## CoPdB (Ima2)
MACE-MPA-0 (machine-learned potential) results
formation energy: -0.1 eV per atom

## w-BN (P63mc), -2.4% uniaxial strain along [1-100]
PET-OMAD-S (machine-learned potential) results
volume: 6 Å³ per atom
experiment: unstrained BN (F-43m): volume 5.91 Å³/atom (diffraction)

## InGa3Al2N6 (Pm), uniaxial strain ε = +1% along [010]
SevenNet-l3i5 (machine-learned potential) results
volume: 12 Å³ per atom

## antifluorite Li2Se, +0.5% (110) biaxial strain
GW (G0W0 from PBE) results
calculated smallest direct gap: 4.902 eV

## HfCl4 (P2/c), -0.75% (001) biaxial strain
LDA results
volume: 24 Å³ per atom
experiment: unstrained HfCl4 (P2/c): volume 27.35 Å³/atom (diffraction)

## Ge2C (Imma)
PBEsol results
lattice constant a: 2.593 Å
lattice constant b: 12.38 Å
lattice constant c: 5.606 Å
density: 5.804 g/cm³
mean distance to the nearest neighbour: 1.903 Å

## ordered Mg0.4Zn0.6O (I-4m2)
MACE-MPA-0+D3(BJ) (machine-learned potential) results
bulk modulus: 130 GPa

## ZnGeN2 (R3m), +0.8% biaxial strain in the (0001) plane
PBEsol results
remark: without LO-TO splitting
highest zone-center phonon frequency: 761 cm⁻¹
experiment: unstrained ZnGeN2 (Pna21): highest zone-centre phonon 785.9 cm⁻¹ (single crystal, polarized micro-Raman)

## ordered GaAs0.5Sb0.5 (P-4m2)
PBE results
lattice constant a: 5.303 Å
lattice constant c: 3.102 Å
density: 6.397 g/cm³
mean distance to the nearest neighbour: 2.739 Å
shortest distance from Sb to its first shell of neighbours: 2.841 Å
longest distance from Sb to its first shell of neighbours: 3.372 Å

## ordered W0.75Mo0.25S2 (Imm2)
PBE+D3(BJ) results
remark: doubtful
mean electron effective mass: 0.55 electron masses

## ordered AlP0.25Sb0.25As0.5 (I-4), +2.4% (110) biaxial strain
GLLB-SC results
calculated smallest direct gap: 1.807 eV

## rhombohedral Bi2Se3 (R-3m)
r2SCAN+D4 results
volume: 29 Å³ per atom
experiment: volume 28.38 Å³/atom (diffraction)

## ordered In0.5Ga0.5N (P3m1), ordering with P3m1 symmetry, 12% of pairs unlike
PET-OMat-S (machine-learned potential) results
volume: 14 Å³ per atom

## Ta2NbP3 (P-62m)
SevenNet-l3i5 (machine-learned potential) results
volume: 16 Å³ per atom

## zinc-blende ZnO
PW91 results
volume: 12 Å³ per atom
experiment: ZnO (P63mc): volume 11.90 Å³/atom (293 K, diffraction)

## KTlTeCl6 (P4_2/mmc), under 1.5 GPa
LDA results
calculated band gap: 2.0 eV

## AlN (P-6m2)
PET-OMat-S+D3(BJ) (machine-learned potential) results
energy relative to the wurtzite structure: 729.6 meV/atom

## Hf3SnO8 (Pmm2), uniaxial strain ε = +1% along [100]
PET-OMAD-S (machine-learned potential) results
volume: 11 Å³ per atom

## TaNO (C2/m)
PBEsol results
mean electron effective mass: 1.10 electron masses

## Ba2SrTi3O9 (Cmmm), under 20 GPa
LDA results
calculated band gap: 1.9 eV

## TaWMo2Se8 (Cm), +0.75% uniaxial strain along [010]
GFN1-xTB (tight binding) results
density of states within about 0.4 eV of the Fermi level: 0.306 states/eV per atom
energy relative to the unstrained cell: 0.513 meV/atom
uniaxial stress, positive in tension: 1.056 GPa

## ordered Ga0.5Al1.5O3 (R3), +3% [0001] uniaxial strain, lateral dimensions fixed
PET-MAD-S 1.6 (machine-learned potential) results
energy relative to the unstrained cell: 10.57 meV/atom
uniaxial stress, positive in tension: 12.51 GPa

## InGa3Al2Sb6 (Cm), uniaxial strain ε = -0.8% along [010]
PBEsol results
lattice constant a: 22.82 Å
lattice constant b: 4.352 Å
lattice constant c: 7.613 Å
density: 5.170 g/cm³
mean distance to the nearest neighbour: 2.660 Å
shortest distance from Sb to its first shell of neighbours: 2.622 Å

## Hf4WC5 (R-3m)
PBE results
remark: doubtful: it includes the strain energy of another functional's geometry
formation energy: -0.8 eV per atom

## Ca2NiO3F (P4/nmm)
PBE+U results
formation energy: -2.6 eV per atom

## MgCd2SSe2 (Imm2)
PBE results
remark: doubtful
hole mass (harmonic mean over directions): 0.326 m_e

## InI, 2D sheet, -0.5% in-plane uniaxial strain perpendicular to the shortest lattice vector
LDA results
electron affinity: 3.0 eV

## ordered SnW0.5Mo0.5S4 (Pmm2)
rev-vdW-DF2 results
density of states within about 0.4 eV of the Fermi level: 0.378 states/eV per atom

## IrCu (R-3m)
LAK results
density of states within about 0.2 eV of the Fermi level: 1.171 states/eV per atom
mean Fermi velocity: 3.625 10⁵ m/s

## wurtzite AlSb, strained +4.5% in shear between [11-20] and [0001]
PET-MAD-S 1.6 (machine-learned potential) results
energy relative to the unstrained cell: 4.407 meV/atom
shear stress: 1.058 GPa

## ScAlO3 (Cm), -2.4% [100] uniaxial strain, lateral dimensions fixed
LDA results
remark: doubtful: the differences between the cells may be largely numerical noise or rounding
hole mass (harmonic mean over directions): 1.555 m_e

## CaF2-type CoSi2, uniaxial strain ε = -0.5% along [111]
PBEsol results
density of states within about 0.2 eV of the Fermi level: 0.337 states/eV per atom
mean Fermi velocity: 7.606 10⁵ m/s
energy relative to the unstrained cell: 0.259 meV/atom
uniaxial stress, positive in tension: -1.286 GPa